Simulation summary

Calculations on Sc2S2Se [Immm] with PET-MAD-S 1.6 (machine-learned potential) yield a volume of 22.9 Å³/atom.
With r2SCAN, we obtain for triclinic In4ZrTe4 [P-1] (-1% [001] uniaxial strain) a volume of 32.6 Å³/atom.
Measurements on unstrained TaNO (C2/m) find a volume of 13.51 Å³/atom (diffraction). Calculations on γ-TaNO ((100) plane strained biaxially by -1.6%) with HSE06 yield a volume of 13.2 Å³/atom.
Calculations on orthorhombic ordered ZnSe0.125Te0.875 [Pmm2] with HISS yield a volume of 27.7 Å³/atom.
With SevenNet-0 (machine-learned potential), we obtain for rhombohedral Hg2Cd3S4Te [R3m] a volume of 28.3 Å³/atom.
With PBEsol, we obtain for trigonal AlSnO3 [P-31m] a volume of 13.9 Å³/atom.
In the lab, ZrPdSb (Pnma) shows a volume of 19.17 Å³/atom (diffraction). Calculations on orthorhombic ZrPdSb [Pnma] with MS-PBEl yield a volume of 19.5 Å³/atom.
Calculations on rhombohedral BaCu2Ga [R-3m] with vdW-DF-C09 yield a volume of 21.7 Å³/atom.
With PBEsol, we obtain for trigonal In2Al4As3P3 [P3m1] a volume of 23.3 Å³/atom.
In experiments on WIr3 (P63/mmc), the volume is 14.35 Å³/atom (diffraction). With r2SCAN, we obtain for cubic WIr3 [Pm-3m] a volume of 14.5 Å³/atom.
Calculations on orthorhombic LaBiIn2O6 [Pmn21] ((010) plane strained biaxially by -1%) with PET-OMAD-S (machine-learned potential) yield a volume of 13.8 Å³/atom.
With PET-OMat-S (machine-learned potential), we obtain for orthorhombic IrCo2Cu2Al [Imm2] (P = 6 GPa) a volume of 12.2 Å³/atom.